Cs5AgTi6Se27 (P31c): calculated and measured properties

Volume: calculated: r2SCAN+rVV10 28.58 Å³/atom | expt.: 28.50 Å³/atom (153 K, diffraction)